At the GGA-PBEsol level, MoPd9Au2 (space group I4/mmm) shows a D(E) averaged from about 0.4 eV below to about 0.4 eV above E_F of 1.011 states/eV per atom.
At the GGA-PBEsol level, HfIr5Sn4 (space group P4/mmm) (remark: doubtful) shows a D(E) averaged from about 0.2 eV below to about 0.2 eV above E_F of 0.629 states/eV per atom.
According to HISS, C6H4S4 (space group P21/c) (at 3 GPa) has an effective mass of electrons of 1.04 m₀.
According to optB88-vdW, PdAgBr6 (space group C2/m) has a computed E_g of 0.00 eV.
At the MACE-MPA-0 (machine-learned potential) level, Fe3Pt2Ni (space group C2/m, monoclinic) shows a Voigt–Reuss–Hill shear modulus of 72.89 GPa, an isotropic Young's modulus in the Voigt–Reuss–Hill (VRH) scheme of 194.9 GPa, a Poisson's ratio ν_H in the Hill approximation of 0.337, a polycrystalline longitudinal sound velocity of 4.826 km s⁻¹, a transverse elastic wave velocity in the polycrystal of 2.392 km s⁻¹ and a Debye temperature Θ_D from the average sound velocity of 336.6 K.
According to r²SCAN, Ca2GeF8 (space group C2/m, monoclinic) (at the lattice parameters of Sr2GeF8) has a computed E_g (direct) of 5.993 eV.
According to optB88-vdW, FeCo4Pt (space group P6/mmm, hexagonal) ([0001]–[11-20] shear strain: +1.5%) has a D(E) averaged from about 0.2 eV below to about 0.2 eV above E_F of 0.854 states/eV per atom, a DOS spin polarization near E_F of -68.36 % and a largest atomic spin magnetic moment of 2.656 μ_B.
At the r²SCAN level, AgPSe (space group Pnma, orthorhombic) ((001)-plane biaxial strain: -0.8%) shows a D(E) averaged from about 0.4 eV below to about 0.4 eV above E_F of 0.111 states/eV per atom, a strain energy of 0.654 meV per atom and a direction-averaged in-plane stress σ_ip (positive for tension) of -0.559 GPa.
At the LDA+U level, FeNiTi2O6 (space group R3, rhombohedral) shows a largest atomic spin magnetic moment of 3.607 μ_B.
As measured, MoS2 (R3m) has a volume of 17.73 Å³/atom (diffraction). According to rev-vdW-DF2, 3R-molybdenum disulfide has a volume per atom of 17.8 A^3/atom.
According to r²SCAN, Pb3STe2 (space group P3m1, trigonal) has a computed E_g of 0.98 eV.
According to HSE, Mg2AgAlS4 (space group Ama2, orthorhombic) has a volume per atom of 22.1 A^3/atom.
At the GGA-PBEsol level, Cr3Ni (space group Pm-3n, cubic) ((001)-plane biaxial strain: -0.5%) shows a D(E) averaged from about 0.2 eV below to about 0.2 eV above E_F of 1.429 states/eV per atom, a strain energy of 1.021 meV per atom and a direction-averaged in-plane stress σ_ip (positive for tension) of -2.897 GPa.
According to GGA-PBEsol, FeRu7 (space group Fm-3m, cubic) has a volume per atom of 13.1 A^3/atom.
At the HSE level, Sc2Cu2GeSiSb2 (space group P-4m2, tetragonal) (remark: without LO-TO splitting) shows a highest Γ-point phonon frequency of 242 cm⁻¹.
When CaAgAs (P-62m) is measured, the volume is 21.32 Å³/atom (diffraction). At the SevenNet-l3i5 (machine-learned potential) level, CaAgAs (space group I41md, tetragonal) shows a volume per atom of 24.6 A^3/atom.
According to HSE, Cd5ZnSe4Te2 (space group P3m1) has a computed E_g (direct) of 0.855 eV.
At the r²SCAN level, Ta2TiSi2C5 (space group P3m1, trigonal) (P3m1 chemical order, 10% hetero-pairs) shows a volume per atom of 12.4 A^3/atom.
At the PET-OMat-S (machine-learned potential) level, BaZrV2O8 (space group P-3m1, trigonal) shows a Voigt–Reuss–Hill shear modulus of 27.08 GPa, an isotropic Young's modulus in the Voigt–Reuss–Hill (VRH) scheme of 71.03 GPa, an elastic constant C11 of 119.0 GPa, an elastic constant C12 of 60.48 GPa, an elastic constant C13 of 34.75 GPa and an elastic constant C33 of 84.65 GPa.
According to SevenNet-l3i5 (machine-learned potential), Nb3CrN4 (space group R-3m, rhombohedral) has an elastic constant C44 of 91.64 GPa, a Poisson's ratio ν_H in the Hill approximation of 0.443, a polycrystalline longitudinal sound velocity of 6.487 km s⁻¹, a transverse elastic wave velocity in the polycrystal of 2.080 km s⁻¹ and a Debye temperature Θ_D from the average sound velocity of 323.5 K.
According to GGA-PBEsol, SrCaPd2O6 (space group Amm2, orthorhombic) (uniaxial ε_[010] = -2.4%, ε_⊥ = 0) (remark: doubtful) has an effective mass of electrons of 1.49 m₀.
At the MS-PBEl level, Ni11Si5 (space group Pm-3m, cubic) shows a D(E) averaged from about 0.4 eV below to about 0.4 eV above E_F of 0.568 states/eV per atom.
According to vdW-DF-C09, LaAgSeSO8 (space group P3m1, trigonal) has a computed E_g of 2.80 eV.
At the r²SCAN level, RuIr8 (space group I4/mmm) (+1.5% uniaxial strain along [100]) shows a c-axis lattice parameter of 3.824 Å, a density ρ of 21.11 g cm⁻³, a mean nearest-neighbour distance of 2.699 Å, a shortest Ru–neighbor distance in the first coordination shell of 2.704 Å, a maximum first-shell bond length around ruthenium of 2.745 Å and a mean ε_trans of -0.338 %.
At the B1WC level, Ba6SnO8 (space group Fm-3m, cubic) shows a computed E_g of 2.94 eV.
According to LAK, PdSBr (space group C2/m) (remark: doubtful) has an effective mass of electrons of 0.67 m₀.
According to AM05, Y8P4TeSe3 (space group Imm2, orthorhombic) (P = 0.5 GPa) has a D(E) averaged from about 0.4 eV below to about 0.4 eV above E_F of 0.363 states/eV per atom.
At the GGA-PBEsol level, Na3CaYTe4 (space group P-43m, cubic) shows a low-frequency dielectric constant of 8.1.
Experiment gives unstrained RbF (Fm-3m) a band gap of 10.4 eV. According to GW (G0W0 from PBE), rock salt rubidium fluoride (-1% axial strain in the [001] direction) has a computed E_g of 9.07 eV.
According to rev-vdW-DF2, Pt2Se3 (space group R-3m) (-3% biaxial strain in the (0001) plane, other dimensions held) has a D(E) averaged from about 0.2 eV below to about 0.2 eV above E_F of 0.289 states/eV per atom, a strain energy of 27.75 meV per atom and a direction-averaged in-plane stress σ_ip (positive for tension) of -7.700 GPa.
According to WC, perovskite-type SmRh3B has a computed E_g of 0.00 eV.
According to PBE0, BaSi7P10 (space group P1, triclinic) ((001)-plane biaxial strain: -0.8%) has a computed E_g of 1.98 eV.